DFT results

With PET-OMAD-S (machine-learned potential), we obtain for Sn2Ge5Te7 (space group C2/m) a lowest zone-center optical phonon frequency (negative if imaginary) of -51.74 cm^-1.
Calculations on TiMoGe2Si2 (space group C2) (+1.2% biaxial strain in the (100) plane) with PET-OMat-S (machine-learned potential) yield a volume per atom of 15.0 A^3/atom.
With LDA, we obtain for Mo3ReS4Te4 (space group Pm) (+2.4% biaxial strain in the (001) plane) a density of electronic states g(E) within roughly 0.4 eV on either side of the Fermi level of 0.409 states/eV per atom.
Calculations on orthorhombic perovskite KNbO3 with PBE yield a volume per atom of 13.4 A^3/atom. In the lab, KNbO3 (Amm2) shows a volume of 12.94 Å³/atom (diffraction).
With optB88-vdW, we obtain for MoSSe (space group P-3m1) (cell parameters taken from HfSSe) (remark: doubtful) a density of electronic states g(E) within roughly 0.2 eV on either side of the Fermi level of 0.748 states/eV per atom.
Calculations on Mn2SSe (space group R-3m) with PBE yield a theoretical bandgap energy of 0.56 eV.
With PET-OMat-S (machine-learned potential), we obtain for Sc2MnS4Cl2 (space group I4/mmm) a volume per atom of 28.5 A^3/atom.
Calculations on Ti2CO2 (space group I-4m2) with PBE+D3(BJ) (remark: doubtful) yield a mean electronic dielectric constant ε_∞ of 8.489 and a polarization-averaged long-wavelength refractive index of 2.913.
Calculations on Pd2NiSn (space group Pmmn) with SevenNet-0 (machine-learned potential) yield a lowest zone-center optical phonon frequency (negative if imaginary) of 65.82 cm^-1.
Calculations on w-BN (+1% strain applied along the [1-100] axis) with PET-OMAD-S (machine-learned potential) yield a volume per atom of 5.9 A^3/atom. In experiments on unstrained BN (F-43m), the volume is 5.91 Å³/atom (diffraction).
With PBE, we obtain for RuAg (space group P-6m2) (on the lattice of CoAg) a mean nearest-neighbor separation of 2.709 Å and a mean distance d_avg of the 12 nearest atoms from the Ru site of 2.744 Å.
With SevenNet-0 (machine-learned potential), we obtain for YZnSn (space group Ima2) (remark: doubtful: it relaxed to a cell whose proportions differ from the given one's by over 8%; without LO-TO splitting) a maximum zone-center phonon frequency (no LO-TO splitting) of 186 cm^-1.
With PBEsol, we obtain for antiferrodistortive SrTiO3 a theoretical minimum direct energy gap of 1.976 eV. In the lab, SrTiO3 (I4/mcm) shows a band gap of 3.26 eV (perovskite, single crystal, 3 K, optical absorption).
With PBE, we obtain for SbNb2PO10 (space group Pm) a volume per atom of 14.7 A^3/atom.
With revPBE+D3(BJ), we obtain for SnGe3 (space group P3m1) (biaxially strained by +1% in the (11-20) plane) a density of electronic states g(E) within roughly 0.2 eV on either side of the Fermi level of 0.071 states/eV per atom.
Calculations on NaLi2F3 (space group Immm) (P = 4.5 GPa) with r2SCAN+D3(BJ)-ATM yield a theoretical minimum direct energy gap of 9.185 eV.